First-principles data

compound	symmetry	system	lab value	functional	remark	cell volume per atom [Å³/atom]
ScSeF	Cmcm, No. 63	-	-	r2SCAN	-	18.3
Ni3Sn	I4/mmm, No. 139	-	Ni3Sn (Fm-3m): volume = 13.37 Å³/atom (diffraction)	r2SCAN	-	12.6
SrRhSi	P4/nmm	-	-	r2SCAN	-	24.7
MgMnCo2	P4/mmm, No. 123	-1.5% biaxial strain in the (001) plane	-	r2SCAN	-	12.3
SrBi2S4	Cmcm, No. 63	-	-	HSE06	-	26.2
RbInSe	Cmcm, No. 63	-	-	vdW-DF2	-	39.3
LaIr2B2N	I4/mmm, No. 139	+1.6% uniaxial strain along [001]	-	optB88-vdW	-	13.2
PbGeSTe	Cm, No. 8	-	-	SevenNet-0 (machine-learned potential)	doubtful: it relaxed to a cell whose proportions differ from the given one's by over 8%	29.9
MgCdZnO3	P3m1, No. 156	at 10 GPa	-	PBEsol	-	12.3
BaCaBeSb2	Cmc21, No. 36	-	-	r2SCAN	-	30.1
W3Mo3Rh2	P-4m2, No. 115	-	-	LDA	-	14.8
MgLaPt2P2	P-3m1, No. 164	-	-	N12	-	17.7